{"formula": "tetragonal Cu2SrO2", "sg": "I4_1/amd", "xc": "r2SCAN+rVV10", "compression modulus [GPa]": 87}
{"formula": "CoPt4Zn5", "sg": "P4/m", "xc": "r²SCAN", "compression modulus [GPa]": 182}
{"formula": "monoclinic TiHf5C5", "sg": "C2/m", "xc": "r²SCAN", "compression modulus [GPa]": 217}
{"formula": "tetragonal GaTlRb2S4", "sg": "I-42m", "xc": "r²SCAN", "compression modulus [GPa]": 27}
{"formula": "TlAgHgTe2", "sg": "Pmc21", "xc": "r2SCAN+rVV10", "compression modulus [GPa]": 32}
{"formula": "hexagonal MoZr2N3", "sg": "P-62m", "xc": "r²SCAN", "compression modulus [GPa]": 252}
{"formula": "CdI2-type SnSe2", "xc": "r2SCAN+rVV10", "compression modulus [GPa]": 33}
{"formula": "rhombohedral Mn3Mo4Ti", "sg": "R-3m", "xc": "r²SCAN", "compression modulus [GPa]": 150}
{"formula": "rhombohedral ZrY3P4", "sg": "R-3m", "xc": "r²SCAN", "compression modulus [GPa]": 102}
{"formula": "tetragonal Sn2Nd2Ca2O", "sg": "I4/mmm", "xc": "PBEsol", "compression modulus [GPa]": 56}
{"formula": "TlBa2Hf2TaO9", "sg": "P-3m1", "xc": "r²SCAN", "compression modulus [GPa]": 177}
{"formula": "monoclinic NaSrCd2GeBi", "sg": "P2_1/m", "xc": "r²SCAN", "compression modulus [GPa]": 39}
{"formula": "orthorhombic ScF3", "sg": "P222_1", "xc": "r²SCAN", "compression modulus [GPa]": 88, "measured": "ScF3 (Pm-3m): bulk modulus 61 GPa (290 K, neutron powder diffraction)"}
{"formula": "monoclinic Mg2BO4H", "sg": "P2_1", "xc": "r2SCAN+rVV10", "compression modulus [GPa]": 27}
{"formula": "orthorhombic PdCu3O4", "sg": "Fmmm", "xc": "r2SCAN+U", "compression modulus [GPa]": 168}
{"formula": "rhombohedral MnCN2", "sg": "R-3m", "xc": "r²SCAN", "compression modulus [GPa]": 103}